{"compound": "zirconium(IV) silicate (ZrSiO₄)", "space_group": "Cmmm, No. 65", "measured": "ZrSiO4 (body-centred tetragonal, I41/amd): band gap = 6.5 eV (approximate)", "method": "HSE06@PBE", "calculated band gap [eV]": 3.40}
{"compound": "InO₃Sc", "space_group": "R3c, No. 161", "system": "under 20 GPa", "method": "DFT (LDA)", "remark": "doubtful", "hole mass (harmonic mean over directions) [m_e]": 1.912}
{"compound": "cubic diamond (carbon)", "measured": "shear modulus = 532.23 GPa (cubic, 298 K), Young's modulus = 1000 GPa (diamond, 298 K), Poisson's ratio = 0.069 (diamond, CVD diamond), Vickers hardness = 10060 kgf/mm² (diamond, 298 K)", "method": "GFN1-xTB (tight binding)", "shear modulus (Hill average) [GPa]": 508.3, "Young's modulus (Hill average) [GPa]": 1156, "energy relative to the R-3m structure [meV/atom]": -214.0, "Poisson's ratio (Hill average)": 0.137, "Vickers hardness (empirical estimate) [GPa]": 76.75}
{"compound": "NbSe₈Sn₃", "space_group": "P6̄m2, No. 187", "method": "DFT-PBE", "remark": "doubtful: it includes the strain energy of another functional's geometry", "formation energy [eV per atom]": -0.22}
{"compound": "orthorhombic barium metatitanate", "system": "+1.5% uniaxial strain parallel to [100]", "measured": "unstrained BaTiO3 (Amm2): volume = 12.85 Å³/atom (diffraction)", "method": "rigid-ion Morse (force field)", "remark": "doubtful", "volume [Å³ per atom]": 12.9}
{"compound": "InGaN2", "space_group": "P-4m2", "method": "DFT-PBEsol", "remark": "without LO-TO splitting", "highest zone-center phonon [cm⁻¹]": 611}
{"compound": "anatase hafnium(IV) oxide", "space_group": "I4₁/amd, No. 141", "method": "DFT-PBE", "electron effective mass [electron masses]": 0.62}
{"compound": "IrPtW₂", "space_group": "Pmm2, No. 25", "system": "under biaxial strain of -0.75% in the (100) plane", "method": "DFT-PBEsol", "volume [Å³ per atom]": 14.7}
{"compound": "HfS₅SeSn₂", "system": "sheet, -2.4% equibiaxial in-plane strain", "method": "DFT-PBEsol", "ionization energy [eV]": 5.87}
{"compound": "ordered Mg₀.₂Zn₀.₈S₀.₈Se₀.₂", "space_group": "R3m, No. 160", "method": "PET-MAD-S 1.6 (machine-learned potential)", "remark": "without LO-TO splitting", "highest zone-center phonon [cm⁻¹]": 392}
{"compound": "KCaCO3F", "space_group": "P-6m2", "system": "-3.6% biaxial strain in the (0001) plane", "measured": "unstrained KCaCO3F (P-6m2): volume = 14.32 Å³/atom (293 K, diffraction)", "method": "WC", "volume [Å³ per atom]": 13.4}
{"compound": "luberoite (Pt₅Se₄)", "system": "under biaxial strain of -4.5% in the (001) plane", "measured": "unstrained Pt5Se4 (P21/c): volume = 18.35 Å³/atom (diffraction)", "method": "GFN1-xTB (tight binding)", "volume [Å³ per atom]": 18.8}
{"compound": "Co₅Pd₃", "space_group": "P6̄m2, No. 187", "system": "uniaxially strained by +1% along [0001], zero transverse strain", "method": "MEAM (force field)", "energy relative to the unstrained cell [meV/atom]": 1.265, "uniaxial stress, positive in tension [GPa]": 3.168}
{"compound": "zinc telluride (ZnTe)", "space_group": "P6₃/mmc, No. 194", "measured": "ZnTe (F-43m): formation enthalpy = -28.1 kcal/mol (298 K)", "method": "DFT-PBEsol", "formation energy [eV per atom]": -0.14}
{"compound": "ordered Sn₀.₃₇₅Si₀.₆₂₅", "space_group": "R3m, No. 160", "method": "SevenNet-0 (machine-learned potential)", "volume [Å³ per atom]": 25.5}
{"compound": "ordered Ge₀.₂Si₀.₈C", "space_group": "I4̄m2, No. 119", "system": "under biaxial strain of +0.8% in the (001) plane", "method": "DFT (LDA)", "electron effective mass [electron masses]": 0.33}
{"compound": "Al₂Ga₃InP₆", "space_group": "Pm, No. 6", "system": "+1.5% uniaxial strain parallel to [010]", "method": "DFT-PBE", "volume [Å³ per atom]": 21.9}
{"compound": "dimagnesium silicate (Mg₂SiO₄)", "space_group": "Fd3̄m, No. 227", "measured": "highest zone-centre phonon = 834 cm⁻¹ (Raman)", "method": "PBE+D3(BJ)", "remark": "without LO-TO splitting", "highest zone-center phonon [cm⁻¹]": 794}
{"compound": "octalithium plumbate (Li₈PbO₆)", "space_group": "R3̄, No. 148", "method": "GLLB-SC", "electron effective mass [electron masses]": 0.82}
{"compound": "HfO₆RuSr₂", "space_group": "P4/mmm, No. 123", "system": "under 5 GPa", "method": "DFT-PBEsol", "lattice constant a [Å]": 3.963, "lattice constant c [Å]": 7.966, "density [g/cm³]": 7.311, "mean distance to the nearest neighbour [Å]": 2.129, "mean distance from the Ru site to its 6 nearest neighbours [Å]": 1.972}
{"compound": "C₂NbV", "space_group": "P4/mmm, No. 123", "method": "DFT-r2SCAN", "density of states within about 0.4 eV of the Fermi level [states/eV per atom]": 0.492, "energy relative to the R-3m order [meV/atom]": 33.96}
{"compound": "ordered Si₁.₅Ge₀.₅C", "space_group": "P3m1, No. 156", "method": "WC", "density of states within about 0.2 eV of the Fermi level [states/eV per atom]": 0.197}
{"compound": "AsGa₃P₂", "space_group": "P3m1, No. 156", "method": "MACE-MPA-0 (machine-learned potential)", "remark": "without LO-TO splitting", "highest zone-center phonon [cm⁻¹]": 359}
{"compound": "AgCuS", "space_group": "Cmcm", "measured": "AgCuS (room-temperature orthorhombic (beta), Cmc21): band gap = 0.9 eV (optical diffuse reflectance)", "method": "AM05", "remark": "doubtful: the gap is so narrow that the bands may be crossed or inverted", "calculated band gap [eV]": 0.14}